Simulation summary

At the RPBE level, 4H-SiC (P6₃mc) ((0001) biaxial strain, ε = +0.8%) shows a volume of 10.8 Å^3/atom. In the lab, unstrained SiC (R3m) shows a volume of 10.33 Å³/atom (diffraction).
At the GFN1-xTB (tight binding) level, ordered Sn₀.₅Ge₀.₂Si₀.₃ (R3m) (ε_[0001] = +1.5%, uniaxial) shows a volume of 28.0 Å^3/atom.
According to PBE, CsNaCd8Bi6 (Pmmm) has a volume of 33.6 Å^3/atom.
At the MACE-MPA-0+D3(BJ) (machine-learned potential) level, Sr₂ScNbO₆ (I4/m) (ε_[100] = -1.5%, uniaxial) shows a volume of 13.2 Å^3/atom.
At the GFN1-xTB (tight binding) level, B₅NP₂As₂ (R3m) shows a volume of 11.3 Å^3/atom.
According to PBE, MoFe₂Al (I4/mmm) has a volume of 12.7 Å^3/atom.
According to PBE, chalcopyrite CuAlSe₂ has a volume of 22.3 Å^3/atom. Experimentally, CuAlSe2 (I-42d) has a volume of 21.54 Å³/atom (diffraction).
At the PET-MAD-S 1.6 (machine-learned potential) level, Hf2ZrO6 (P-3m1) (at 10 GPa) shows a volume of 10.4 Å^3/atom.
According to SCAN, Hf₂CN (C2) ((001) biaxial strain, ε = +2.25%) has a volume of 12.2 Å^3/atom.
At the r2SCAN+D3(BJ)-ATM level, ordered Ga₀.₂₅Al₀.₇₅As (Amm2) (ε_[100] = +3%, uniaxial) shows a volume of 22.9 Å^3/atom.
According to SCAN, B1 TiC has a volume of 10.1 Å^3/atom. Measurements on it find a volume of 10.13 Å³/atom (diffraction).
At the LDA level, 4H-Ge (P63/mmc) (+1.5% biaxial strain in the (0001) plane) shows a volume of 22.3 Å^3/atom. Experimentally, unstrained Ge (Fd-3m) has a volume of 22.64 Å³/atom (298 K, diffraction).
According to SevenNet-l3i5 (machine-learned potential), Ti3V2CN4 (R3m) has a volume of 9.3 Å^3/atom.
According to PET-OMAD-S (machine-learned potential), Mg₂Cd₄ZnS₇ (R3̄m) ((0001) biaxial strain, ε = +2%) has a volume of 18.9 Å^3/atom.
According to PET-MAD-S 1.6 (machine-learned potential), LuCu4Al8 (I4/mmm) has a volume of 14.7 Å^3/atom.
At the PET-MAD-S 1.6 (machine-learned potential) level, In₂AlPAs₂ (I4̄m2) shows a volume of 25.6 Å^3/atom.